Crystal, Space group, System, Method, Remark, Result, experimental value
In2GaAlO6 (indium gallium aluminum oxide), Cm, -, MACE-MPA-0 (machine-learned potential), -, modulus of rigidity (Hill average) 40.34 GPa; polycrystalline Young's modulus (Hill) 110.8 GPa, -
In2GaSe3 (indium gallium selenide), C2/m, -, PET-OMat-S+D3(BJ) (machine-learned potential), -, modulus of rigidity (Hill average) 15.38 GPa; polycrystalline Young's modulus (Hill) 38.59 GPa, -
Sc2PbTiO6 (scandium lead titanium oxide), Pmn2_1, -, MACE-MPA-0 (machine-learned potential), -, modulus of rigidity (Hill average) 59.14 GPa; polycrystalline Young's modulus (Hill) 153.7 GPa, -
Cs2Cd2I3Br3, R-3m, -, SevenNet-0 (machine-learned potential), -, modulus of rigidity (Hill average) 10.04 GPa; polycrystalline Young's modulus (Hill) 26.28 GPa; c11 36.10 GPa; c12 16.00 GPa; c13 16.89 GPa; c33 34.69 GPa, -
B1 ZnO, -, -, DFT-PBEsol, -, modulus of rigidity (Hill average) 69.27 GPa; polycrystalline Young's modulus (Hill) 185.0 GPa; c12 151.9 GPa; c44 83.10 GPa; Hill-averaged Poisson ratio 0.335, "ZnO (P63mc): Young's modulus 120 GPa (303 K), Poisson's ratio 0.35; ZnO (zincite, P63mc): shear modulus 46.8 GPa (single crystal, 298 K)"
Bi3InSe3Te3, R3m, -, PET-OMat-S+D3(BJ) (machine-learned potential), -, modulus of rigidity (Hill average) 12.31 GPa; polycrystalline Young's modulus (Hill) 33.23 GPa; c11 64.09 GPa; c12 32.65 GPa; c13 26.19 GPa; c33 42.95 GPa, -
KAlTi2O6, Pmm2, -, SevenNet-0 (machine-learned potential), doubtful: it relaxed to a cell whose proportions differ from the given one's by over 8%, modulus of rigidity (Hill average) 25.35 GPa; polycrystalline Young's modulus (Hill) 62.09 GPa; Hill-averaged Poisson ratio 0.225; polycrystalline longitudinal sound velocity 4.958 km/s; transverse elastic wave velocity in the polycrystal 2.954 km/s; Debye temperature derived from elastic moduli 397.1 K, -
Pb2ZrNbO6, P4/mmm, -, SevenNet-l3i5 (machine-learned potential), -, modulus of rigidity (Hill average) 57.91 GPa; polycrystalline Young's modulus (Hill) 154.2 GPa; c11 226.4 GPa; c12 146.0 GPa; c13 86.04 GPa; c33 280.1 GPa, -
Ti5C2N3, R-3m, -, MACE-MPA-0 (machine-learned potential), -, modulus of rigidity (Hill average) 197.0 GPa; polycrystalline Young's modulus (Hill) 478.3 GPa; c11 541.5 GPa; c12 148.9 GPa; c13 155.1 GPa; c33 507.5 GPa, "Ti5C2N3 (alloy, Fm-3m): Young's modulus 459 GPa (298 K, sound velocity); TiC0.40N0.60 (alloy, Fm-3m): shear modulus 199 GPa (296 K, surface Brillouin scattering)"
ordered Si0.5Ge0.5, Imm2, -, Tersoff (force field), -, modulus of rigidity (Hill average) 56.09 GPa; polycrystalline Young's modulus (Hill) 138.3 GPa; Hill-averaged Poisson ratio 0.233; empirical Vickers hardness estimate 8.470 GPa; polycrystalline longitudinal sound velocity 6.400 km/s; transverse elastic wave velocity in the polycrystal 3.778 km/s, -
In5P4As, Imm2, -, DFT-PBE, -, modulus of rigidity (Hill average) 29.98 GPa; polycrystalline Young's modulus (Hill) 76.54 GPa, -
CuPt-ordered Ga0.5Al0.5As, -, -, DFT-PBE, -, modulus of rigidity (Hill average) 40.29 GPa; polycrystalline Young's modulus (Hill) 99.94 GPa; Hill-averaged Poisson ratio 0.240; empirical Vickers hardness estimate 6.083 GPa; polycrystalline longitudinal sound velocity 5.213 km/s, -
CoFeNi2, P4mm, -, MACE-MPA-0 (machine-learned potential), -, modulus of rigidity (Hill average) 80.18 GPa; polycrystalline Young's modulus (Hill) 209.7 GPa; c11 312.0 GPa; c12 69.71 GPa; c13 150.4 GPa; c33 277.1 GPa, -
galena (PbS), Fm-3m, started as rocksalt, DFT-r2SCAN, -, modulus of rigidity (Hill average) 33.53 GPa; polycrystalline Young's modulus (Hill) 84.92 GPa; c11 146.3 GPa; c12 17.77 GPa; c44 21.00 GPa, "shear modulus 32.6 GPa (galena), Young's modulus 84 GPa (cubic, polycrystal, 293 K), C11 127 GPa (rock salt, 300 K), C12 28.9 GPa (galena, 298 K), C44 24.8 GPa (300 K)"
Nb-W compound NbW, Cmmm, -, SevenNet-0 (machine-learned potential), -, modulus of rigidity (Hill average) 41.03 GPa; polycrystalline Young's modulus (Hill) 116.6 GPa, -
CaLa2HfZn4, R-3m, -, MACE-MPA-0 (machine-learned potential), -, modulus of rigidity (Hill average) 19.42 GPa; polycrystalline Young's modulus (Hill) 51.61 GPa; c11 83.32 GPa; c12 40.68 GPa; c13 28.35 GPa; c33 91.68 GPa, -
LiLaCdSb2, Pmmm, -, PET-OMat-S (machine-learned potential), -, modulus of rigidity (Hill average) 23.16 GPa; polycrystalline Young's modulus (Hill) 58.18 GPa; Hill-averaged Poisson ratio 0.256; polycrystalline longitudinal sound velocity 3.357 km/s; transverse elastic wave velocity in the polycrystal 1.923 km/s; Debye temperature derived from elastic moduli 213.1 K, -
HfTaC2 (hafnium tantalum carbide), P4/mmm, in the unit cell of TiTaC2, SevenNet-l3i5 (machine-learned potential), -, modulus of rigidity (Hill average) 211.6 GPa; polycrystalline Young's modulus (Hill) 543.0 GPa; c11 673.6 GPa; c12 382.1 GPa; c13 187.0 GPa; c33 899.2 GPa, "unstrained HfTaC2 (alloy, Fm-3m): Young's modulus 549 GPa (95.7% dense)"
VMn, Pm-3m, -, CHGNet 0.3.0 (machine-learned potential), -, modulus of rigidity (Hill average) 32.72 GPa; polycrystalline Young's modulus (Hill) 92.89 GPa; c11 242.7 GPa; c12 167.5 GPa; c44 29.82 GPa; Hill-averaged Poisson ratio 0.420, -
α-quartz GeO2, P3_221, -, rigid-ion Morse (force field), -, modulus of rigidity (Hill average) 21.46 GPa; polycrystalline Young's modulus (Hill) 37.60 GPa; c11 49.76 GPa; c12 -10.90 GPa; c13 -6.00 GPa; c33 37.13 GPa, "C11 68.1 GPa (single crystal, Brillouin scattering), C12 25.1 GPa (single crystal, Brillouin scattering), C13 32 GPa (single crystal, Brillouin scattering), C33 118.8 GPa (single crystal, Brillouin scattering); GeO2 (amorphous, glass): Young's modulus 43.3 GPa; GeO2 (tetragonal, P42/mnm): shear modulus 150 GPa (isotropic average)"
Zr6AlSb (zirconium aluminum antimonide), C2/m, -, SevenNet-l3i5 (machine-learned potential), -, modulus of rigidity (Hill average) 22.17 GPa; polycrystalline Young's modulus (Hill) 61.17 GPa, -
Ba2AlTaO6 (barium aluminum tantalum oxide), Fm-3m, initial symmetry R-3, r2SCAN+D3(BJ), -, modulus of rigidity (Hill average) 109.4 GPa; polycrystalline Young's modulus (Hill) 273.4 GPa; c11 280.1 GPa; c12 133.2 GPa; c44 142.9 GPa, -
K2InCoF6, Fm-3m, -, PET-OMat-S (machine-learned potential), -, modulus of rigidity (Hill average) 22.24 GPa; polycrystalline Young's modulus (Hill) 58.99 GPa; c11 107.3 GPa; c12 31.17 GPa; c44 15.27 GPa; Hill-averaged Poisson ratio 0.326, -
W, -, -, MACE-MPA-0 (machine-learned potential), -, modulus of rigidity (Hill average) 150.8 GPa; polycrystalline Young's modulus (Hill) 398.1 GPa; c11 586.7 GPa; c12 258.7 GPa; c44 142.7 GPa, "shear modulus 150 GPa (approximate), Young's modulus 400 GPa (bcc), C11 501 GPa (cubic, single crystal, 293 K), C12 204.37 GPa (cubic, single crystal, 297 K), C44 160.8 GPa (295 K, ultrasonic interferometry)"